Formula; Symmetry; Case; Method; Remark; Result; expt.
Sr₂YMn₂FeO₉; P3; -; r²SCAN+U; -; "density ρ 5.70 g/cm^3; decomposition energy (negative if stable) 13 meV per atom"; -
CuMn₂Te₂; P4mm; -; r²SCAN; -; net magnetization 0.00 μB/atom; -
Ni₁₇Ge₄Se₄; P4mm; -; r²SCAN+rVV10; the magnetic order is undecided; net magnetization 0.03 μB/atom; -
ScGa₂CrSe₆; R-3m; -; r²SCAN+rVV10; -; "density ρ 5.23 g/cm^3; decomposition energy (negative if stable) 121 meV per atom; atomization energy per atom 3.96 eV atom⁻¹; DOS(EF) 0.35 per eV per atom"; -
SrCaAgF5; R-3m; -; r²SCAN; -; formation energy from the elements -3.43 eV atom⁻¹; -
P2O5; P21/m; -; r²SCAN+rVV10; -; B0 34 GPa; P2O5 (amorphous): bulk modulus = 25.3 GPa
LiBiS2; R-3m; -; r²SCAN+rVV10; -; formation energy from the elements -0.87 eV atom⁻¹; -
LaNbV₂Se₅; P1; -; r²SCAN+rVV10; -; mean atomic volume 21.7 A^3/atom; -
KBiTc₂O₆; R3; -; r²SCAN; -; "density ρ 7.13 g/cm^3; decomposition energy (negative if stable) 17 meV per atom; atomization energy per atom 4.88 eV atom⁻¹"; -
KBa4Bi3O; I4/mcm; -; r²SCAN+rVV10; -; "shear modulus μ 18 GPa; E-modulus 44 GPa"; -
perovskite CaCoH₃; -; -; r²SCAN; -; "largest atom-resolved magnetic moment 1.41 Bohr magnetons; saturation magnetic polarisation Js 0.00 T; energy of the lowest non-ferromagnetic order relative to the ferromagnetic state -329 meV per magnetic atom"; -
SrCoGe; I41md; -; r²SCAN; not an altermagnet; "current spin polarization P (maximized over direction) 0.00 %; largest altermagnetic band splitting 0.00 eV; avg. altermagnetic splitting ΔE_avg 0.000 eV"; -
Ta₃Sb₄; I4/mmm; -; r²SCAN+rVV10; -; mean atomic volume 24.1 A^3/atom; -
CoFeVO₅; Cmc2₁; -; r²SCAN+U; -; B0 112 GPa; -
Ba3Sm4O9; R-3c; -; r²SCANh; -; "density ρ 6.64 g/cm^3; decomposition energy (negative if stable) 14 meV per atom"; -
Li₂NiFe₂O₅; C2/m; -; r²SCAN+U; -; B0 148 GPa; -
Y₂Cu₂O₅; Pmmn; -; r²SCAN+U; -; formation energy from the elements -2.51 eV atom⁻¹; Y2Cu2O5 (Pna21): formation enthalpy = -2210 kJ/mol, or -2.545 eV/atom (powder, 298.15 K)
Fe2CoSn; Cmcm; double counting: fixed, bands: pbesol, kelvin: 600; PBEsol+DMFT at 600 K with a fixed double counting, paramagnetic; -; "DMFT spectral gap in the paramagnetic state 0.0 eV; largest PM-state long-lived site magnetic moment along one axis calculated with DMFT 2.07 Bohr magnetons; maximum DMFT instantaneous local moment √⟨m_z²⟩ 2.47 Bohr magnetons"; -
NiPd₂; P4/mmm; -; r²SCAN; -; mean atomic volume 13.6 A^3/atom; -
layered hexagonal scandium(III) nitride; -; -; r²SCAN; -; theoretical Eg (direct) 1.55 eV; ScN (rock-salt, Fm-3m): smallest direct gap = 2.1 eV
MgTa; Cmme; -; r²SCAN; -; net magnetization 0.00 μB/atom; -
SrBiCrTcO₆; R3; -; r²SCAN; -; "shear modulus μ 83 GPa; E-modulus 211 GPa"; -
dimagnesium silicide (Mg₂Si); Fm-3m; -; r²SCAN+rVV10; -; mean atomic volume 21.1 A^3/atom; volume = 21.34 Å³/atom (diffraction)
sodium nickel orthophosphate (NaNiPO₄); Cc; -; r²SCAN+U; -; formation energy from the elements -2.16 eV atom⁻¹; -
MgNi₂Pd₉Te₂; P4mm; -; PBEsol+DMFT at 600 K with a fixed double counting; -; smaller of the magnetic-ion shares of the valence and conduction band edge states in DMFT, taken as 0 when no gap exists or a wide band sets it 0.00 %; -
LiZrCo₄; F-43m; -; r²SCAN; -; net magnetization 0.87 μB/atom; -
Fe8O9(OH)6; C2; -; HSE06+D3; -; theoretical band gap 3.41 eV; -
chalcopyrite ZnGeSb₂; I-42d; -; HSE06; -; theoretical band gap 0.51 eV; -
TiTaCr; C2; -; r²SCAN; -; net magnetization 0.02 μB/atom; -
Mg2In2S5; P-3m1; -; r²SCAN+rVV10; -; formation energy from the elements -1.16 eV atom⁻¹; -
MnFe₂CoPt₄; P4/mmm; -; PBEsol with spin-orbit coupling in second variation; -; "magnetic anisotropy energy density K from PBEsol -1.19 MJ/m³; MCA energy per magnetic site at the PBEsol level -0.207 meV; orbital magnetic moment of the most magnetic atom (PBEsol) 0.050 Bohr magnetons"; -
Ni₃Pd₂; R-3m; -; PBEsol; -; "density ρ 10.50 g/cm^3; decomposition energy (negative if stable) 79 meV per atom; DOS(EF) 1.70 per eV per atom"; -